Computed values

At the PBE+D3(BJ) level, MoReS₄ [P6̄m2] (at 1.5 GPa) shows a unit-cell edge length a of 3.118 Å, a c-axis length of 11.77 Å, a density of 6.879 g/cm3, a mean nearest-neighbor separation of 2.394 Å, a smallest first-neighbour distance of sulfur of 2.393 Å and a distance from S to its farthest first-shell neighbor of 2.395 Å.
At the GGA-PBEsol level, sodium iron arsenide [P4/nmm] (-1.2% biaxial strain in the (001) plane) shows a unit-cell edge length a of 3.821 Å, a c-axis length of 6.934 Å, a density of 5.044 g/cm3, a mean nearest-neighbor separation of 2.514 Å, a smallest first-neighbour distance of iron of 2.307 Å and a distance from Fe to its farthest first-shell neighbor of 2.307 Å. In the lab, unstrained NaFeAs (tetragonal, P4/nmm) shows a = 3.949, c = 7.04 Å (powder, diffraction).
According to GGA-PBE, manganese gallium nitride [Pm3̄m] has a unit-cell edge length a of 3.769 Å, a density of 7.709 g/cm3 and a mean nearest-neighbor separation of 2.041 Å. Experimentally, it has a = 3.903 Å (perovskite type, powder, 293 K).
According to GGA-PBEsol, Co₃PdSi₄ [R3] (at 12 GPa) has a unit-cell edge length a of 6.221 Å, a c-axis length of 7.756 Å, a density of 7.579 g/cm3, a mean nearest-neighbor separation of 2.301 Å, a smallest first-neighbour distance of cobalt of 2.290 Å and a distance from Co to its farthest first-shell neighbor of 2.748 Å.
At the GGA-PBE level, BST 50/50 [Pm] (-1.2% biaxial strain in the (001) plane) shows a unit-cell edge length a of 3.992 Å, a b lattice parameter of 3.912 Å, a c-axis length of 8.243 Å, a density of 5.375 g/cm3, a mean nearest-neighbor separation of 2.052 Å and a smallest first-neighbour distance of barium of 2.782 Å.
At the rev-vdW-DF2 level, Ge₂SSe [Pmc2₁] (+2.4% biaxial strain in the (001) plane) shows a unit-cell edge length a of 3.879 Å, a b lattice parameter of 4.453 Å, a c-axis length of 10.71 Å, a density of 4.601 g/cm3, a mean nearest-neighbor separation of 2.490 Å and a smallest first-neighbour distance of germanium of 2.424 Å.
According to LDA, BaCuP [P63/mmc] (+0.5% uniaxial strain along [0001]) has a unit-cell edge length a of 4.084 Å, a c-axis length of 9.197 Å, a density of 5.796 g/cm3, a mean nearest-neighbor separation of 2.670 Å, a smallest first-neighbour distance of barium of 3.293 Å and a distance from Ba to its farthest first-shell neighbor of 3.293 Å. As measured, unstrained BaCuP (P63/mmc) has a = 4.239 Å (X-ray diffraction).
At the GGA-PBE level, Ag₂AlSc [Fm3̄m] shows a unit-cell edge length a of 6.610 Å, a density of 6.615 g/cm3 and a mean nearest-neighbor separation of 2.862 Å. Measurements on it find a = 6.564 Å (diffraction).
At the GGA-PBE level, DyFeSn [Pnma] shows a unit-cell edge length a of 7.346 Å, a b lattice parameter of 4.590 Å and a c-axis length of 7.571 Å.
According to GGA-PBE, Co₄Ge₇Hf₂Sc₂ [I4/mmm] has a unit-cell edge length a of 13.22 Å and a c-axis length of 5.218 Å.
At the GGA-PBEsol level, Al₂NiRu [P4/mmm] (+2% biaxial strain in the (001) plane) shows a unit-cell edge length a of 3.033 Å, a c-axis length of 5.593 Å, a density of 6.899 g/cm3, a mean nearest-neighbor separation of 2.559 Å, a smallest first-neighbour distance of ruthenium of 2.557 Å and a distance from Ru to its farthest first-shell neighbor of 3.033 Å.
At the GGA-PBE level, elemental iron [I4/mmm] (-1.5% biaxial strain in the (001) plane) shows a unit-cell edge length a of 2.394 Å, a c-axis length of 3.746 Å, a density of 8.638 g/cm3, a mean nearest-neighbor separation of 2.394 Å, a smallest first-neighbour distance of iron of 2.394 Å and a distance from Fe to its farthest first-shell neighbor of 2.525 Å. Experiment gives unstrained Fe (cubic) a density of 7.86 g/cm³ (293 K).
According to GGA-PBEsol, strontium zirconium oxide [Cmcm] has a unit-cell edge length a of 8.140 Å, a b lattice parameter of 8.238 Å, a c-axis length of 8.204 Å, a density of 5.477 g/cm3 and a mean nearest-neighbor separation of 2.186 Å. As measured, SrZrO3 (Pnma) has a density of 5.48 g/cm³.
According to GGA-PBE, Mo₇N₈W [P2/m] has a unit-cell edge length a of 4.956 Å, a b lattice parameter of 2.857 Å, a c-axis length of 11.41 Å, a density of 9.944 g/cm3, a mean nearest-neighbor separation of 2.174 Å and a conventional unit cell angle β of 90.01 degrees.
According to GGA-PBE, Al₁₃Fe₄Si₄ [F4̄3m] has a unit-cell edge length a of 10.75 Å.
According to GGA-PBE, Sb₄ScY [Amm2] (at 1 GPa) has a unit-cell edge length a of 4.394 Å, a b lattice parameter of 4.292 Å, a c-axis length of 16.32 Å, a density of 6.701 g/cm3, a mean nearest-neighbor separation of 3.107 Å and a smallest first-neighbour distance of antimony of 3.071 Å.
According to GGA-PBEsol, CdZnSn2O6 [R3] (+1% biaxial strain in the (0001) plane) has a unit-cell edge length a of 5.469 Å, a c-axis length of 14.27 Å, a density of 6.890 g/cm3, a mean nearest-neighbor separation of 2.074 Å, a smallest first-neighbour distance of oxygen of 2.053 Å and a distance from O to its farthest first-shell neighbor of 2.307 Å.
At the GGA-PBE level, Hg₄PbS₅ [Imm2] (+1% biaxial strain in the (100) plane) shows a unit-cell edge length a of 4.250 Å, a b lattice parameter of 22.26 Å, a c-axis length of 6.113 Å, a density of 6.717 g/cm3, a mean nearest-neighbor separation of 2.626 Å and a smallest first-neighbour distance of sulfur of 2.591 Å.
At the GGA-PBE level, Mg2HfSiO6 [R3] (-1.2% uniaxial strain along [0001]) shows a unit-cell edge length a of 5.100 Å, a c-axis length of 13.51 Å, a density of 5.750 g/cm3, a mean nearest-neighbor separation of 1.892 Å, a smallest first-neighbour distance of oxygen of 1.788 Å and a distance from O to its farthest first-shell neighbor of 2.169 Å.
At the GGA-PBEsol level, AgAl [P6̄m2] shows a unit-cell edge length a of 2.918 Å, a c-axis length of 4.387 Å, a density of 6.920 g/cm3 and a mean nearest-neighbor separation of 2.766 Å.
According to PBE+D3(BJ), SbSe₂Te₂V [P2/m] has a unit-cell edge length a of 5.943 Å, a b lattice parameter of 3.660 Å, a c-axis length of 7.007 Å, a density of 6.384 g/cm3, a mean nearest-neighbor separation of 2.613 Å and a conventional unit cell angle β of 91.26 degrees.
According to GGA-PBE, C₆Co₂₁Hf₂ [Fm3̄m] has a unit-cell edge length a of 10.44 Å.
According to GGA-PBE, lutetium orthotantalate [P4̄m2] has a unit-cell edge length a of 3.575 Å, a c-axis length of 5.398 Å, a density of 10.11 g/cm3, a mean nearest-neighbor separation of 2.085 Å, a smallest first-neighbour distance of lutetium of 2.154 Å and a distance from Lu to its farthest first-shell neighbor of 2.154 Å. In the lab, LuTaO4 (phase not stated) shows a density of 9.75 g/cm³.
At the GGA-PBEsol level, Ba2FeNbO6 [P4/mmm] (+3% biaxial strain in the (001) plane) (remark: not the ground state) shows a unit-cell edge length a of 4.111 Å, a c-axis length of 8.002 Å, a density of 6.378 g/cm3, a mean nearest-neighbor separation of 2.160 Å, a smallest first-neighbour distance of iron of 2.055 Å and a distance from Fe to its farthest first-shell neighbor of 2.067 Å.
At the PBE+U level, KGd2CuS4 [Cmcm] shows a unit-cell edge length a of 4.005 Å, a b lattice parameter of 13.68 Å and a c-axis length of 13.86 Å.
At the PBE+D3(BJ) level, α-tin(II) oxide (-3% biaxial strain in the (001) plane) shows a unit-cell edge length a of 3.723 Å, a c-axis length of 4.817 Å, a density of 6.700 g/cm3, a mean nearest-neighbor separation of 2.216 Å, a smallest first-neighbour distance of oxygen of 2.216 Å and a distance from O to its farthest first-shell neighbor of 2.216 Å. In the lab, unstrained SnO (litharge type (B10), P4/nmm) shows a = 3.796 Å. In the lab, unstrained SnO (tetragonal, P4/nmm) shows a density of 6.45 g/cm³ (298 K).
At the GGA-PBEsol level, Ge₅Si₃Sn₂ [I4̄m2] (-1.2% biaxial strain in the (001) plane) shows a unit-cell edge length a of 4.022 Å, a c-axis length of 29.13 Å, a density of 4.827 g/cm3, a mean nearest-neighbor separation of 2.450 Å, a smallest first-neighbour distance of silicon of 2.414 Å and a distance from Si to its farthest first-shell neighbor of 2.425 Å.
According to GGA-PBE, La₃LuO₆ [P3m1] has a unit-cell edge length a of 3.856 Å, a c-axis length of 12.15 Å, a density of 7.300 g/cm3 and a mean nearest-neighbor separation of 2.354 Å.
According to GGA-PBEsol, Fe5Co4Ni [Cmmm] has a unit-cell edge length a of 3.941 Å, a b lattice parameter of 19.68 Å, a c-axis length of 2.828 Å, a density of 8.688 g/cm3, a mean nearest-neighbor separation of 2.415 Å and a smallest first-neighbour distance of iron of 2.407 Å.
According to GGA-PBE, Mg₄O₇Zn₃ [R3m] (at 4 GPa) has a unit-cell edge length a of 3.009 Å, a c-axis length of 51.50 Å, a density of 5.001 g/cm3, a mean nearest-neighbor separation of 2.117 Å, a smallest first-neighbour distance of oxygen of 2.100 Å and a distance from O to its farthest first-shell neighbor of 2.153 Å.
According to GGA-PBE, GePbRh₆ [P6̄m2] (+1.2% biaxial strain in the (0001) plane) has a unit-cell edge length a of 5.696 Å, a c-axis length of 4.411 Å, a density of 12.02 g/cm3, a mean nearest-neighbor separation of 2.733 Å, a smallest first-neighbour distance of rhodium of 2.709 Å and a distance from Rh to its farthest first-shell neighbor of 2.987 Å.
At the GGA-PBE level, C₃GaNb₂V₂ [P6₃/mmc] shows a unit-cell edge length a of 3.041 Å and a c-axis length of 23.56 Å.